First-principles data

Co$_4$ZrHf (F$\bar{4}$3m)
functional: DFT-r2SCAN
remark: without LO-TO splitting
highest zone-center phonon frequency: 313 cm-1

AlScCs$_2$Te$_4$ (C2), biaxial ε$_∥$ = +1%, (001) plane
functional: DFT-r2SCAN
energy relative to the unstrained cell: 0.577 meV/atom
mean in-plane stress, positive in tension: 0.202 GPa

InAl3P4 (P3m1), +2.25% shear strain between [0001] and [1-100]
functional: TASK
calculated smallest direct gap: 2.932 eV

Ga$_2$Au$_3$Sr (P6/mmm)
functional: PET-OMAD-S (machine-learned potential)
volume: 20.0 Å³/atom

AlB3As4 (R3m), on the lattice of AlB3P4
functional: DFT-r2SCAN
lowest optical phonon at the zone centre (negative if imaginary): 54.11 cm⁻¹

Cd$_2$KCsAsP (C2/m)
functional: r2SCAN+D3(BJ)-ATM
volume: 30.7 Å³/atom

In3Al3PAs5 (P3m1)
functional: DFT-HSE06
mean electron effective mass: 0.10 m_e

Pb2SbBr (R-3m)
functional: WC
calculated band gap: 0.00 eV

Ba2MgF6 (I4/mmm), -0.75% biaxial strain in the (001) plane
functional: DFT-PBEsol
energy relative to the unstrained cell: 0.626 meV/atom
mean in-plane stress, positive in tension: -0.929 GPa

AgCaSbO$_4$ (I$\bar{4}$), fixed CaAgAsO$_4$ cell
functional: DFT-PBEsol
lowest optical phonon at the zone centre (negative if imaginary): 41.98 cm⁻¹

Sn$_2$S$_3$Te (C2/m)
functional: rVV10
formation energy: -0.37 eV/atom

AuLa$_2$LiO$_2$Se$_2$ (P$\bar{4}$m2)
functional: DFT-PBEsol
lowest optical phonon at the zone centre (negative if imaginary): 34.76 cm⁻¹

VWS4 (Amm2)
functional: PBEsol+DMFT
largest lasting moment of a d shell in the paramagnet: 0.466 μB
largest instantaneous moment of a d shell: 1.809 μB
mass enhancement of the quasiparticles: 1.449

cadmium orthogermanate (C2/m), fixed Cd$_2$SnO$_4$ cell
functional: DFT-HSE06
calculated smallest direct gap: 1.471 eV

Tl$_3$H$_2$Br (Immm), at 1.5 GPa
functional: DFT-HSE06
calculated band gap: 0.00 eV

LiHS (Ama2), on the lattice of LiHSe
functional: DFT-r2SCAN
mean distance to the nearest neighbour: 1.768 Å
mean distance from the S site to its first shell of neighbours: 1.345 Å

Pb$_2$Y (Cmcm)
functional: DFT-PBEsol
lowest optical phonon at the zone centre (negative if imaginary): 36.50 cm⁻¹

VCs$_2$F$_4$ (I4/mmm)
functional: DFT-HSE06
formation energy: -3.02 eV/atom

Ag2Au3Zn (P4/mmm), on the lattice of Ag2Pd3Zn
functional: DFT-PBEsol
density of states within about 0.2 eV of the Fermi level: 0.276 states/eV per atom

MnP-type palladium monosilicide, (100) biaxial strain, ε$_∥$ = -3.6%, ε$_⊥$ = 0
functional: PET-OMat-S (machine-learned potential)
lowest optical phonon at the zone centre (negative if imaginary): 96.68 cm⁻¹

cadmium stannate (C2/m)
functional: SCAN+rVV10
mean electron effective mass: 0.19 m_e
measured: Cd2SnO4 (alloy, Fd-3m): electron mass = 0.35 m_e (film, Drude fit of reflectance and transmittance)

CaAg$_2$GeCl$_6$ (R3)
functional: MACE-MPA-0 (machine-learned potential)
shear modulus (Hill average): 7.84 GPa
Young's modulus (Hill average): 21.90 GPa
elastic constant C11: 45.85 GPa
elastic constant C12: 29.21 GPa
elastic constant C13: 29.92 GPa
elastic constant C33: 47.80 GPa

MgCa$_4$Te$_5$ (Immm)
functional: DFT-PBEsol
mean electronic relative permittivity: 7.243
long-wavelength refractive index (mean over directions): 2.691

CoC$_2$N$_2$SeS (Cm)
functional: r2SCAN+rVV10
formation energy: 0.16 eV/atom

magnesium sulfide (P4/nmm)
functional: vdW-DF-C09
remark: doubtful: it relaxed to a cell whose proportions differ from the given one's by over 8%
volume: 19.3 Å³/atom
measured: MgS (Fm-3m): volume = 17.61 Å³/atom (diffraction)

GaInP$_2$ (P3m1), -1.5% uniaxial strain parallel to [1$\bar{1}$00]
functional: DFT-r2SCAN
volume: 22.8 Å³/atom

Al$_2$InP$_3$ (Immm), fixed GaAl$_2$P$_3$ cell
functional: DFT-r2SCAN
remark: without LO-TO splitting
highest zone-center phonon frequency: 380 cm-1

AlAgCl$_3$Br (P1)
functional: r2SCAN+D3(BJ)-ATM
remark: doubtful
hole mass (harmonic mean over directions): 2.441 m_e

Al$_2$In$_2$AsN$_3$ (P3m1)
functional: DFT-HSE06
density of states within about 0.2 eV of the Fermi level: 0.105 states/eV per atom

Fr6Se2IBr (P-6m2), -1% biaxial strain in the (0001) plane
functional: DFT-PBEsol
remark: without LO-TO splitting
highest zone-center phonon frequency: 142 cm-1

iridium, biaxial ε$_∥$ = +1.6%, (111) plane
functional: DFT-PBEsol
density of states within about 0.2 eV of the Fermi level: 0.956 states/eV per atom
mean Fermi velocity: 7.592 10⁵ m/s
Drude plasma energy (mean over directions): 10.50 eV
Drude plasma energy (in the basal plane): 10.51 eV
Drude plasma energy (along c): 10.48 eV
resistivity times mean free path, ρλ (mean over directions): 3.736 10⁻¹⁶ Ω m²
measured: Ir (Fm-3m): product of resistivity and mean free path = 3.8 10⁻¹⁶ Ω m² (film, 295 K, by Fuchs' model, Fuchs-Sondheimer fit of resistivity against thickness)

LaBr2Cl (Cmcm)
functional: DFT-PBEsol
calculated band gap: 3.16 eV